| Compound | Symmetry | Method | Result | experiment |
|---|---|---|---|---|
| Li5Zr2 | R-3m | PET-OMat-S (machine-learned potential) | shear modulus (Hill average) 12.52 GPa; Young's modulus (Hill average) 32.51 GPa; elastic constant C11 48.34 GPa; elastic constant C12 17.65 GPa; elastic constant C13 12.85 GPa; elastic constant C33 58.64 GPa | - |
| zinc-blende InSb | F-43m | PET-OMAD-S (machine-learned potential) | shear modulus (Hill average) 23.50 GPa; Young's modulus (Hill average) 60.74 GPa; elastic constant C11 69.65 GPa; elastic constant C12 38.18 GPa; elastic constant C44 30.76 GPa; highest zone-centre vibration of the computed cell 175.5 cm⁻¹ | shear modulus 22.1 GPa (isotropic average of measured elastic constants), Young's modulus 61.9 GPa (zincblende, isotropic polycrystal average), C11 67.2 GPa (zincblende, 298 K), C12 37 GPa (cubic, single crystal, 298 K, adiabatic), C44 30.2 GPa (single crystal, 300 K) |
| ordered ScAs₀.₂₅P₀.₇₅ | Pm3̄m | DFT-PBEsol | shear modulus (Hill average) 64.17 GPa; Young's modulus (Hill average) 159.0 GPa; highest zone-centre vibration of the computed cell 311.6 cm⁻¹; energy of mixing from ScAs and ScP in the Fm-3m structure 9.267 meV/atom; Poisson's ratio (Hill average) 0.238; longitudinal speed of sound in a polycrystal 6.923 km/s | - |
| RuZr₃N₄ | I4/mmm | MACE-MPA-0 (machine-learned potential) | shear modulus (Hill average) 94.76 GPa; Young's modulus (Hill average) 249.5 GPa; elastic constant C11 376.1 GPa; elastic constant C12 150.4 GPa; elastic constant C13 149.4 GPa; elastic constant C33 389.7 GPa | - |